Computed values

DFT (r2SCAN) predicts that iron monoaluminide (No. 123) has a magnetisation of 0.00 T, a size of the spin polarisation at Fermi level of 0.0 % and a lead of parallel spins over the best other order of -179.3 meV per magnetic atom.

DFT (PBE) gives CaSiN2 (I-42d) a density of 3.26 g/cm³, an energy above competing phases of -41 meV/atom and a cohesive energy of 5.46 eV/atom.

r2SCAN+U fit to orders gives manganese chromate (No. 65) a Curie-Weiss temperature by the fit to orders of 148 K.

r2SCAN+rVV10 gives hexagonal barium titanium selenide a formation energy of -1.8 eV per atom.

r2SCAN+rVV10 gives Hg2As3I (No. 15) a volume of 27 Å³ per atom.

DFT (r2SCAN) predicts that Ag3NaF4 (No. 221) has a net magnetic moment of 0.0 μB per atom.

DFT (r2SCAN) predicts that CuAgZn2 (I4/mmm) has a density of 8.93 g/cm³, an energy above competing phases of 64 meV/atom, a cohesive energy of 2.45 eV/atom and a states at Fermi level of 0.24 per eV per atom.

When NiSrO2 (Cmcm) is measured, the volume is 14.34 Å³/atom (diffraction). DFT (PBE) gives NiSrO2 (No. 63) a volume of 14 Å³ per atom.

DFT (r2SCAN) predicts that Bi2Pd3 (No. 59) has a density of 12.07 g/cm³, an energy above competing phases of 32 meV/atom, a cohesive energy of 3.62 eV/atom and a states at Fermi level of 0.40 per eV per atom.

r2SCANh gives Au5Li3Na8O8 (No. 6) a net magnetic moment of 0.0 μB per atom.

DFT (r2SCAN) gives BaSiF6 (R-3m) an electronic permittivity by r2SCAN of 2.18.

r2SCAN+rVV10 gives Tl2AgSbS4 (C2/c) a net magnetic moment of 0.0 μB per atom.

r2SCAN, fully quasi-harmonic gives CaLaAu2Ge2 (P-3m1) a mean linear thermal expansion at 300 K in the full quasi-harmonic approximation by r2SCAN of 12.3 10⁻⁶/K.

hybrid DFT (HSE06) predicts that CdBaAsF (No. 129) has a volume of 24 Å³ per atom.

In experiments on Rb2SiF6 (Fm-3m), the density is 3.3383 g/cm³ (293 K). DFT (r2SCAN) predicts that Rb2SiF6 (Fm-3m) has a density of 3.50 g/cm³, an energy above competing phases of -85 meV/atom and a cohesive energy of 4.69 eV/atom.

DFT (r2SCAN) predicts that Ba2CaAl3Si3 (R32) has a formation energy of -0.4 eV per atom.